- TaMoAs2Cl2 (space group Cm): PBE+D3(BJ) density of states within about 0.2 eV of the Fermi energy 0.490 states/eV per atom
- Cd₂AsBr (space group R3m): PET-OMat-S (machine-learned potential) incompressibility 20 GPa
- ε-FeSi (space group P213): HSE06 (remark: doubtful: the step to a band edge, which was taken from another method's bands, may not hold here) theoretical band gap 1.4 eV [experiment: band gap 0.06 eV (cubic, single crystal, electrical resistivity)]
- ordered Al₀.₂₅Ga₀.₇₅N (space group P4̄3m): LAK theoretical band gap 3.0 eV [experiment: Al0.25Ga0.75N (alloy): optical gap 4.2 eV (film, nanostructure, 10 K, approximate absorption edge, waveguide layer in GaN quantum dot heterostructure, photoluminescence excitation)]
- Ag₃In₃SnSb (space group Pm), (010) in-plane biaxial strain of -1.2%: r2SCAN longest Sb bond length in the first coordination shell 2.968 Å, strain component in the direction normal to (010) 1.860 %
- ordered Sb₂S₁.₅Te₁.₅, isolated sheet, biaxial strain ε∥ = +1%: PBE+D3(BJ) (remark: doubtful) E_vac − E_CBM 5.1 eV
- ordered Mg₀.₂Hg₀.₈S (space group I4̄), uniaxial [110] strain of +1.5%: r2SCAN cell length c 5.824 Å, volumetric mass density 6.443 g cm⁻³, mean NN distance 2.509 Å, minimum first-shell distance around S 2.450 Å, longest S bond length in the first coordination shell 2.580 Å, strain averaged over the two transverse directions -0.604 %
- CoCu (space group P6̄m2): LDA volume 11 Å³/atom
- ordered Ge₀.₃₇₅Si₀.₆₂₅ (space group Amm2): PBEsol lattice parameter along the a axis 3.903 Å, cell length b 7.798 Å, cell length c 11.02 Å, volumetric mass density 3.550 g cm⁻³, mean NN distance 2.372 Å, minimum first-shell distance around Ge 2.388 Å
- 2H-WSe₂, at 0.5 GPa: PBE+D3(BJ) volume 20 Å³/atom [experiment: WSe2 (P63/mmc) at ambient pressure: volume 20.15 Å³/atom (diffraction)]
- Sr₄V₂TlO₉ (space group Fmm2): PBE+U volume 15 Å³/atom
- Ruddlesden–Popper Li₂La₂Ti₃O₁₀, (110) in-plane biaxial strain of +0.75%: PBEsol lattice parameter along the a axis 3.842 Å, cell length c 26.44 Å, volumetric mass density 5.066 g cm⁻³, mean NN distance 1.980 Å, minimum first-shell distance around La 2.515 Å, longest La bond length in the first coordination shell 2.874 Å [experiment: unstrained Li2La2Ti3O10 (I4/mmm): a = 3.83, c = 26.56 Å (powder X-ray diffraction)]
- KMnS₂ (space group C2/c), uniaxial [100] strain of -0.8%: PBEsol highest spin magnetic moment among all atomic sites 1.681 μB
- Ti₄C₃ (space group R3̄m), (101̄0) in-plane biaxial strain of -3%: PBEsol density of states within about 0.2 eV of the Fermi energy 0.671 states/eV per atom, strain-induced change in total energy 12.86 meV per atom, average in-plane stress (tensile positive) -5.773 GPa
- MoIrAgCu (space group P3m1): MACE-MPA-0 (machine-learned potential) enthalpy of formation 0.1 eV per atom
- delta-MgB₂H₈, (100) in-plane biaxial strain of +1%: PBEsol volume 8 Å³/atom
- SnO (space group Pmn2₁), (010) biaxial strain, ε∥ = +2.4%, ε⊥ = 0: rVV10 strain-induced change in total energy 4.755 meV per atom, average in-plane stress (tensile positive) 1.503 GPa
- Ta3NbO10 (space group Pm), -1.2% biaxial strain in the (010) plane: PBE longest Nb bond length in the first coordination shell 2.220 Å, strain component in the direction normal to (010) 0.161 %
- ScYO₃ (space group P3m1), at 10 GPa: PBEsol volume 11 Å³/atom
- alpha-Ta₂C, at 15 GPa: PBE volumetric strain -5.055 %
- PbZn₂I₆ (space group R3m): MACE-MPA-0+D3(BJ) (machine-learned potential) enthalpy of formation -0.8 eV per atom
- wurtzite ZnSe: PBE lattice parameter along the a axis 4.050 Å, cell length c 6.652 Å, volumetric mass density 5.073 g cm⁻³, mean NN distance 2.483 Å, minimum first-shell distance around Zn 2.483 Å, longest Zn bond length in the first coordination shell 2.489 Å [experiment: a = 4 Å (wurtzite, metastable phase), density 5.26 g/cm³ (wurtzite, 300 K)]
- cubic perovskite KNiF₃: PBE volumetric mass density 3.857 g cm⁻³, mean NN distance 2.195 Å, lattice parameter along the a axis 4.054 Å, mean Ni-site bond distance (CN = 6) 2.027 Å [experiment: density 3.986 g/cm³ (cubic perovskite, 298 K, X-ray density), a = 4.013 Å (perovskite, cubic perovskite cell)]
- In₂TeP (space group Imma): MACE-MPA-0 (machine-learned potential) enthalpy of formation -0.1 eV per atom
- Ba2TiSnO6 (space group Fm-3m), +2.4% biaxial strain in the (001) plane: rigid-ion Morse (force field) strain-induced change in total energy 10.78 meV per atom, average in-plane stress (tensile positive) 5.158 GPa
- ordered In₀.₅Ga₀.₅AlO₃ (space group R3), (0001) in-plane biaxial strain of -3.6%: PBE electron effective mass m* 0.34 m_0
- wurtzite InSb: r2SCAN+D3(BJ) elastic stiffness constant C44 18.08 GPa, Poisson's ratio (Voigt–Reuss–Hill average) 0.288, estimated Vickers hardness (empirical correlation) 3.405 GPa, longitudinal sound velocity vl (polycrystalline) 3.654 km/s, transverse acoustic velocity vT in polycrystalline form 1.995 km/s, Debye temperature from elastic wave velocities 203.2 K [experiment: InSb (F-43m): longitudinal speed of sound 3.7 km/s, transverse speed of sound 1.91 km/s (293 K), Debye temperature 202 K; InSb (sphalerite, F-43m): Poisson's ratio 0.27; InSb (zincblende, F-43m): microindentation hardness 217 kgf/mm² (polycrystal)]
- Mg₂SO (space group P4/mmm), (001) biaxial strain, ε∥ = +1%, ε⊥ = 0: BLYP theoretical band gap 2.9 eV
- skutterudite LaRu₄P₁₂, uniaxial [001] strain of -0.5%: PET-MAD-S 1.6 (machine-learned potential) strain-induced change in total energy 0.298 meV per atom, uniaxial stress (+ tensile, − compressive) -1.262 GPa
- ordered Cd₀.₅Zn₀.₅Sn₂O₅ (space group Amm2): LDA volume 13 Å³/atom
- ordered TiGa₀.₅Al₀.₅ (space group Cmmm), ε = +1.5% along [010], all other strain components zero: PBE (remark: without LO-TO splitting) top zone-centre optical mode 319 cm^-1
- In₂GaP₃ (space group Cm), (001) in-plane biaxial strain of -0.5%: PET-OMAD-S (machine-learned potential) volume 23 Å³/atom